DFT results

LDA run on HfZrS6 (space group Pm) finished: calculated energy gap = 0.91 eV
HSE06 run on Al1 Cr4 Nb5(101) surface (space group P4/mmm, No. 123), d_slab = 12.2 Å finished: calculated energy gap = 0.00 eV
HSE06+D3(BJ) run on WSSe (space group Pnma), sheet, 2 layers finished: calculated energy gap = 1.91 eV; vs expt.: WSSe (P3m1): optical gap = 1.84 eV (film, 1 layer, photoluminescence band centre)
HSE06 run on Mg3LaY2Ir3 (space group Amm2), (010) surface, 6.3 Å film finished: calculated energy gap = 0.00 eV
PBEsol0 run on As1 N1 Pd1 (space group P213, No. 198) finished: calculated energy gap = 0.93 eV
LDA run on CaLaPTe (space group R3m) finished: calculated energy gap = 0.62 eV
HSE06 run on Y4N2SSe2 (space group C2/m) finished: calculated energy gap = 2.40 eV
HISS run on Ge2 La1 Ni2 Zr1 (space group P-3m1, No. 164) finished: calculated energy gap = 0.00 eV
r2SCAN run on Ag3Cu7 (space group P4mm) finished: calculated energy gap = 0.00 eV
HSE06 run on As2 Ca1 Y2(100) surface (space group P4/mbm, No. 127), d_slab = 11.6 Å finished: calculated energy gap = 0.00 eV
HSE06 run on Ni5 Sc4 Zr1(110) surface (space group P4/mmm, No. 123), d_slab = 8.8 Å finished: calculated energy gap = 0.00 eV
HSE12s run on Ga1 Zr2 (space group P63/mmc, No. 194) finished: calculated energy gap = 0.00 eV; vs expt.: Ga1 Zr2 (C16, I4/mcm): band gap = 0 eV (a metal, no gap)
PBEsol run on Nb8 Ni1(110) surface (space group I4/mmm, No. 139), d_slab = 6.8 Å finished: calculated energy gap = 0.00 eV
HSE06 run on Cd1 Mg3 Pd18 Ta2 (space group I4mm, No. 107) finished: calculated energy gap = 0.00 eV
r2SCAN-L run on Ba1 Pt2 Zn4 (space group P42/mnm, No. 136) finished: calculated energy gap = 0.00 eV
HSEsol run on TaAlN2 (space group P3m1), (11-20) surface, 9.3 Å film (remark: doubtful) finished: calculated energy gap = 0.50 eV